DFT results

Calculations on a neutral In antisite on the Ga site (In_Ga) (site 2 of 4) in ordered In0.5Ga0.5P0.75As0.25 [No. 6] (relative to the pure elements, supercell of 32 atoms) with SevenNet-0 (machine-learned potential) yield an E_f of 0.4 eV.
With HSEsol, we obtain for the (0 1 0) facet of magnesium silver indium sulfide (Mg2AgInS4) [No. 8] (film 4.1 angstroms in thickness) a VBM depth below vacuum of 6.6 eV.
With DFT-r2SCAN, we obtain for the (1 0 1) facet of intermetallic Ta3W4 [No. 139] (film 9.5 angstroms in thickness) a γ_surf of 3.8 J m-2.
With r2SCAN+SOC, we obtain for the neutral Si vacancy (V_Si) (site 3 of 4) in ordered Sn0.0625Si0.4375Ge0.5 [No. 38] (relative to the pure elements, supercell of 48 atoms) (remark: doubtful: it includes the strain energy of another functional's geometry) an E_f of 3.2 eV.
Calculations on Ti2ZrCoRh2 [I4mm] with DFT-PBEsol yield a volume of 15 Å³ per atom.
With DFT-r2SCAN, we obtain for Pt substituting for Zr in a sheet of HfZrSnSe6 (1 in 4) a lattice parameter a of 6.588 Å, a thickness excluding van der Waals radii of 3.175 Å, a ⟨d_NN⟩ (dopant site, 6-fold coordination) of 2.536 Å and an areal strain based on area per atom of -0.805 %.
Calculations on Sn3TaS6Se2 [No. 6] with DFT-HSE06 (remark: doubtful: it includes the strain energy of another functional's geometry) yield an E_form of -0.5 eV/atom.
Calculations on the (1 1 0) facet of intermetallic ScHfCoZn [No. 99] (film 9.0 angstroms in thickness) with DFT-PBEsol yield a workfunction of 3.8 eV.
Calculations on a sheet of Sb2S3 [P-1] (1 layer) with HSE06+D3 yield a conduction-band effective mass of 0.61 m_0.
Calculations on a Pb dopant on a Tl site (Pb_Tl) in rubidium thallium iodide (RbTlI2) [No. 166] (1 out of 7) with DFT-HSE06 (remark: doubtful) yield a highest spin magnetic moment among all atomic sites of 0.508 μ_B.
Calculations on the (1 0 0) facet of intermetallic ZrCuGa [No. 62] (film 6.5 angstroms in thickness) with DFT-HSE06 yield a calculated electronic band gap of 0.0 eV.
Calculations on the (0 0 1) facet of yttrium hafnium nitride (Y2Hf2N3) [No. 12] (film 10.9 angstroms in thickness) with DFT-r2SCAN yield a ⟨d_NN⟩ of 2.213 Å, a z_max − z_min of the slab's atomic positions of 9.082 Å and a smallest interatomic separation of 2.044 Å.
With PET-MAD-S 1.6 (machine-learned potential), we obtain for intermetallic RhAg2Zn5 [No. 139] a G_VRH of 33.36 GPa, an E_Hill of 90.44 GPa, an elastic stiffness constant C11 of 131.4 GPa, an elastic stiffness constant C12 of 87.98 GPa, an elastic stiffness constant C13 of 96.72 GPa and an elastic stiffness constant C33 of 114.4 GPa.
With DFT-PBEsol, we obtain for a slab model of the (100) surface of intermetallic FeIr2Rh (t_film ≈ 8 Å, surface ∥ parent {110}_tet, Ru replacing the outermost Fe) a workfunction of 5.4 eV.
Calculations on the (11-20) facet of strontium gold nitride (Sr2AuN) [No. 166] (film 7.6 angstroms in thickness) with DFT-HSE06 yield a calculated minimum direct band gap of 0.991 eV.
Calculations on a neutral Br antisite on the Mn site (Br_Mn) in MnRbCl2Br [No. 140] (40-atom host supercell) with DFT-r2SCAN yield a calculated maximum gap around the Fermi energy of 1.432 eV.
Calculations on the neutral N vacancy (V_N) (next to 3 Hf and 3 Zr) in hafnium zirconium nitride (Hf2Zr2N3) [No. 160] (28-atom host supercell) with DFT-r2SCAN (remark: doubtful: the average over energy may be far from the value at the Fermi level itself, and can even change the other way) yield a mean density of states in a window of roughly ±0.4 eV centred on E_F of 0.450 states/eV per atom.
Calculations on a Pd dopant on a Pb site (Pd_Pb) in B1 PbSe (1 out of 16) with DFT-r2SCAN yield a net spin magnetic moment per cell of 2 μ_B and a highest spin magnetic moment among all atomic sites of 0.926 μ_B.
Calculations on the (1 0 0) facet of yttrium bismuth vanadium oxide (YBiV2O8) [No. 119] (film 3.6 angstroms in thickness) with HSE12+SOC yield a calculated minimum direct band gap of 4.626 eV. As measured, bulk Bi0.5Y0.5VO4 (alloy, I41/amd) has a band gap of 2.7 eV (diffuse reflectance onset).
Calculations on the (0 0 1) facet of intermetallic FeZn2 [No. 141] (film 5.4 angstroms in thickness) with DFT-HSE06 yield a calculated electronic band gap of 0.0 eV.
With DFT-HSE06, we obtain for the (1 1 0) facet of intermetallic Sc5ZrIn4 [No. 123] (film 7.0 angstroms in thickness) (remark: doubtful: it includes the strain energy of another functional's geometry) a γ_surf of 1.1 J m-2.
With DFT-r2SCAN, we obtain for a slab model of the (001) surface of yttrium antimonide (Y2Sb) (t ≈ 8 Å, outermost Y atoms replaced with Lu) a mean density of states in a window of roughly ±0.2 eV centred on E_F of 0.756 states/eV per atom.
With Tersoff (force field), we obtain for the (11-20) facet of Si5C3 [No. 156] (film 4.8 angstroms in thickness) a γ_surf of 1.6 J m-2.
With MACE-MPA-0 (machine-learned potential), we obtain for strontium aluminum arsenide (SrAl2As2) [No. 194] a lowest zone-center optical phonon frequency (negative if imaginary) of 55.73 cm-1.